Simulation summary

BiPS2I2 (space group Pm) by rVV10 (remark: doubtful) → hole effective mass (harmonic mean over directions) 0.923 m_0
Au3Ca2 (space group P-3m1) by WC → lowest q = 0 optical phonon frequency ν_opt (minus sign if imaginary) 58.72 cm-1
MnCoP4 (space group P2/m), on the lattice of MnRuP4 by AM05 → theoretical band gap 0.00 eV
BeMgSi2As4 (space group I-4) by GGA-PBEsol → longitudinal sound velocity vl (polycrystalline) 5.651 km/s, transverse acoustic velocity vT in polycrystalline form 3.158 km/s, elastic-constant Debye temperature TD 378.9 K
ScGe (space group Pnma) by GGA-PBEsol → electron-phonon interaction constant lambda 0.226, conduction-electron mean free path at 300 K 8.834 nm
hexagonal tungsten disilicide, -0.5% uniaxial strain along [1-100] by sX-LDA → theoretical band gap 0.26 eV; vs experimental value: WSi2 (hexagonal, P6222): band gap = 0.4 eV (film, from temperature dependence of resistivity, resistivity versus temperature)
C15 Pt2Nd by r2SCAN meta-GGA → atomic volume 19.5 Å3/atom; vs experimental value: volume = 18.98 Å³/atom (diffraction)
Cd2GeS4 (space group I-42m), on the lattice of Co2GeS4 by GGA-PBEsol → theoretical band gap 0.91 eV
Hf2AlN (space group Immm) by HSE06 hybrid DFT → DOS within ~0.2 eV of EF 0.409 states/eV per atom, average vF 5.317 10⁵ m/s, arithmetic mean of the Voigt and Reuss shear moduli 94.83 GPa, polycrystalline Young's modulus (Hill) 237.3 GPa, ν (Hill average) 0.251, longitudinal sound velocity vl (polycrystalline) 5.217 km/s
Hf6CO2 (space group P-31m) by GGA-PBEsol → C33 311.5 GPa, C44 76.08 GPa, ν (Hill average) 0.300, longitudinal sound velocity vl (polycrystalline) 4.666 km/s, transverse acoustic velocity vT in polycrystalline form 2.495 km/s, elastic-constant Debye temperature TD 334.6 K
Ge2BiSbSe5 (space group Cm) by GGA-PBEsol → lattice parameter along the a axis 12.67 angstrom, b lattice parameter 5.685 angstrom, unit-cell parameter c 8.952 angstrom, ρ 6.216 g/cc, ⟨dNN⟩ 2.663 angstrom, conventional-cell β 133.8 °
AlNb (space group Cm) by DFT-LDA → DOS within ~0.2 eV of EF 0.613 states/eV per atom